Simulation summary

Compound; Space group; Case; measured; Theory; Average volume per atom [Å^3/atom]
Cu2InGaO4; C2/m; -; -; DFT (PBEsol); 12
In3Al3P5As; P3m1; -; -; DFT (PBEsol); 23
half-Heusler HoNiSb; -; -; volume = 20.74 Å³/atom (diffraction); DFT (PBEsol); 20
Si2GeO6; C2; uniaxial strain ε = +1.5% along [100]; -; DFT (PBE); 14